{"formula": "γ-Li3VO4", "xc": "HSE06 hybrid DFT", "calculated bandgap energy [eV]": 5.63, "lab value": "Li3VO4 (Pmn21): optical gap 3.87 eV (single crystal, UV-visible transmission edge)"}
{"formula": "Y3AuSe2", "sg": "Immm", "xc": "r2SCAN+rVV10", "C44 [GPa]": 28.1, "C55 [GPa]": 63.4, "C66 [GPa]": 24.7}